First-principles data

compound & space group & case & theory & remark & result & measured \\
\hline
HfZrTiSe6 & Cm & - & rev-vdW-DF2 & - & N(E) within ~0.2 eV of E$_{F}$ 0.163 states/eV per atom & - \\
Pd3Sn7 & Im-3m & - & SevenNet-l3i5 (machine-learned potential) & - & formation enthalpy -0.34 eV atom⁻¹ & - \\
Ga$_{2}$Al$_{3}$BAs$_{6}$ & Cm & -1.2% biaxial strain parallel to (010) & r2SCAN meta-GGA & - & lattice constant a 20.07 Å; b lattice parameter 3.936 Å; cell parameter along the c axis 6.720 Å; mass density 4.510 g/cc; average nearest-neighbor distance ⟨d$_{NN}$⟩ 2.317 Å; minimum distance from As to its nearest neighbors 2.099 Å & - \\
HfMgTi$_{2}$As$_{2}$ & I4mm & - & PBEsol+DMFT & - & largest screened d-shell local moment in the paramagnetic phase 0.270 Bohr magnetons; maximum short-time (τ = 0) d-shell moment 1.669 Bohr magnetons; mass enhancement m*/m 1.175 & - \\
Sr$_{4}$AgCu$_{3}$ & Pmm2 & - & r2SCAN meta-GGA & - & longest Cu–X distance (X = first-shell neighbor) 2.676 Å & - \\
Cr$_{4}$ZrSe$_{8}$ & P$\bar{3}$m1 & spin-polarized, FM & DFT (PBEsol) & - & computed energy gap 0.00 eV & - \\
TiCoCuNi & F$\bar{4}$3m & - & r2SCAN meta-GGA & doubtful: the cell is unstable against strain in DFT & C$_{11}$ 129.3 GPa; C$_{12}$ 227.1 GPa; C$_{44}$ 101.1 GPa & - \\
CdNb2O6 & C2/m & - & HSE06+BSE & - & binding energy of the first direct exciton 0.502 eV; reflectivity at 589 nm 14.77 %; index of refraction at 589 nm 2.248 & - \\
TiAg$_{3}$ & I4/mmm & - & CHGNet 0.3.0 (machine-learned potential) & - & G$_{VRH}$ 33.81 GPa; isotropic Young's modulus in the Voigt–Reuss–Hill (VRH) scheme 92.56 GPa; C$_{11}$ 140.9 GPa; C$_{12}$ 110.5 GPa; C$_{13}$ 101.1 GPa; C$_{33}$ 150.0 GPa & - \\
Ba$_{3}$ZrTi$_{2}$O$_{9}$ & Amm2 & +1% biaxial strain parallel to (001) & PET-OMat-S+D3(BJ) (machine-learned potential) & - & strain energy E$_{s}$ 2.687 meV/atom; average of the two in-plane principal stresses (tension taken as positive) 3.117 GPa & - \\
TiNbN$_{2}$ & P4/mmm & - & PET-MAD-S 1.6 (machine-learned potential) & - & volume 10.2 Å3/atom & - \\
Co$_{3}$In$_{2}$ & P4/mmm & - & MACE-MPA-0 (machine-learned potential) & - & volume 14.5 Å3/atom & - \\
Pt$_{6}$In & R$\bar{3}$ & - & PET-OMat-S (machine-learned potential) & - & formation enthalpy -0.06 eV atom⁻¹ & - \\
Co2PdPt2 & C2/m & on the lattice of Co2PdNi2 & optPBE-vdW & - & magnetic moment per atom 0.83 μ_B/atom & - \\
CoWS$_{2}$Se$_{2}$ & P$\bar{3}$m1 & - & RPA@r2SCAN & - & formation enthalpy -0.36 eV atom⁻¹ & - \\
CdHg$_{3}$S$_{4}$ & P$\bar{4}$3m & - & DFT (PBEsol) & - & bulk modulus B$_{0}$ 61 GPa & - \\
MnS$_{6}$F$_{2}$ & C2/m & AFM stacking of FM (001) layers & DD-r2SCANH & - & computed energy gap 3.01 eV & - \\
LiSbO$_{2}$ & P2$_{1}$/m & - & TM & - & directional harmonic mean hole mass ⟨1/m$_{h}$*⟩⁻¹ 1.047 mₑ & - \\
BaPt$_{2}$Sb$_{2}$ & I4/mmm & - & HSE06 hybrid DFT & doubtful: it includes the strain energy of another functional's geometry & formation enthalpy -0.87 eV atom⁻¹ & - \\
Zn$_{3}$CdHgSeTe$_{4}$ & Pm & - & r2SCAN meta-GGA & - & lattice constant a 7.606 Å; b lattice parameter 4.390 Å; cell parameter along the c axis 18.14 Å; mass density 6.085 g/cc; average nearest-neighbor distance ⟨d$_{NN}$⟩ 2.641 Å; β angle of the conventional unit cell 98.16 degrees & - \\
SrAg$_{2}$SnS$_{3}$Se & P1 & - & optPBE-vdW & - & computed energy gap 0.17 eV & - \\
ZnMoF$_{6}$ & P4/mmm & P4/mmm site ordering, fraction of unlike pairs = 33% & PET-OMat-S (machine-learned potential) & - & ΔE relative to the Fm$\bar{3}$m configuration 173.7 meV/atom & - \\
Ta$_{2}$MoMn & Fm$\bar{3}$m & - & DFT-LDA & - & N(E) within ~0.2 eV of E$_{F}$ 0.685 states/eV per atom; average Fermi velocity 4.618 10⁵ m/s & - \\
PbCdSe$_{2}$ & P3m1 & - & DFT (PBEsol) & - & volume 32.6 Å3/atom & - \\
Ir5Co2SiGe3 & P3m1 & - & DFT (PBEsol) & - & mass density 14.12 g/cc; average nearest-neighbor distance ⟨d$_{NN}$⟩ 2.434 Å; lattice constant a 4.056 Å; cell parameter along the c axis 10.93 Å; mean first-shell distance at the Ir site 2.715 Å & - \\
CdZnSSe & Pmm2 & - & HSE06 hybrid DFT & - & computed lowest direct bandgap 2.056 eV & Cd0.5Zn0.5S0.5Se0.5 (wurtzite, P63mc): band gap 2.43 eV (film, 300 K, optical transmission) \\
NaAg₂AlCl₆ & R3 & biaxially strained by +0.8% in the (101̄0) plane & DFT (PBEsol) & - & volume 22.0 Å3/atom & - \\
PdAl$_{3}$Bi$_{3}$ & I4mm & with the lattice vectors of PdIn$_{3}$Bi$_{3}$ & r2SCAN meta-GGA & doubtful: a control may not isolate what it is meant to, or may not be quite as described & average nearest-neighbor distance ⟨d$_{NN}$⟩ 2.890 Å; mean first-shell distance at the Al site 2.928 Å & - \\
SrVSbO$_{6}$ & P$\bar{1}$ & P$\bar{1}$ site ordering, fraction of unlike pairs = 67% & DFT (PBEsol) & - & strong-absorption onset (α = 10 μm⁻¹) 2.605 eV; reflectivity at 589 nm 20.45 %; index of refraction at 589 nm 2.647; k (589 nm) 0.099; index of refraction at 193 nm 1.895 & - \\
La4CoBi2 & P21/m & - & HSE12 & - & computed energy gap 0.00 eV & - \\
NbSbO$_{5}$ & P4/nmm & - & r2SCAN meta-GGA & - & directional harmonic mean hole mass ⟨1/m$_{h}$*⟩⁻¹ 2.695 mₑ & - \\
Cs$_{2}$HfBr$_{5}$I & I4mm & -1% biaxial strain parallel to (110) & LAK & - & directional harmonic mean hole mass ⟨1/m$_{h}$*⟩⁻¹ 1.029 mₑ & - \\